Calculated properties

V3O5 (P-1), (01-2) surface by r2SCAN+U (remark: with the H2O split) -> E_ads(H2O) on a metal or metalloid ion -1.60 eV, E_ads(H2O) − E_ads(NH3) on a metal or metalloid ion -0.21 eV
Zr5Si2Te2 (Cmce, no. 64) by r2SCAN -> average volume per atom 21 Å^3/atom
Sr6Zn2O (P21/c, no. 14) by r2SCAN+rVV10 -> elongation of the equilibrium crystal shape 1.04, particle flatness (Wulff model) 1.01, proportion of the equilibrium particle surface occupied by the dominant facet type 18 %, area-weighted mean surface energy from the Wulff construction 0.559 J/m², E_form (5 nm NP) -0.556 eV/atom, sphericity (Wulff construction) 0.96
Sr2IrO5 (Pnma, no. 62) by r2SCAN -> net magnetization 0.0 μ_B/atom
Li2ZnSiS4 (I-4, no. 82) by a hybrid's calculation of manganese's light (HSE06 ΔSCF on r2SCAN+U's structure, scaled to measurement) -> Mn²⁺ photoluminescence (PL) energy 1.992 eV
AgCu15Al16Se24S8 (P1, no. 1) by B3LYP -> net magnetization 0.0 μ_B/atom
moncheite (platinum ditelluride) by r2SCAN -> shear modulus μ 26 GPa, E 64 GPa
Cu2SiTe3(0 1 0) (Cc, no. 9) by r2SCAN -> ionization potential 4.6 eV
calcium metaniobate (P21/c, no. 14) by HSE06 with spin-orbit coupling where it matters, at 300 K -> electron density-of-states effective mass (HSE06) 4.45 mₑ
Na4Ti5O12 (Cm) by r2SCAN -> formation energy from the elements -2.9 eV/atom
ordered In0.5Al0.5N (Pmc21, no. 26) by HSE06 -> calculated electronic band gap 2.5 eV [lab value: In0.5Al0.5N (alloy, wurtzite, P63mc): optical gap 2.56 eV (film, sputtered on sapphire, degenerate n-type 10^20-10^21 cm-3, Burstein-Moss shifted)]
Ba3Zn2Al (C2/c, no. 15) by r2SCAN -> shear modulus μ 12 GPa, E 31 GPa
ordered Hf0.2Ti0.8Te2 (P-3m1, no. 164) by r2SCAN+rVV10 -> ρ 6.52 g/cm^3, E_hull (compound itself excluded from the hull) 6 meV atom⁻¹, cohesive energy Ec 4.28 eV/atom, Fermi-level density of states 0.38 per eV per atom
Dy5Zn3(1 0 5) (I4/mcm, no. 140) by r2SCAN -> specific surface energy 1.3 J/m²
fergusonite erbium niobate by r2SCAN -> static dielectric constant κ 19 [lab value: static permittivity 16.6 (ceramic, at microwave frequency)]
W5Re (Cmmm, no. 65) by r2SCAN -> net magnetization 0.0 μ_B/atom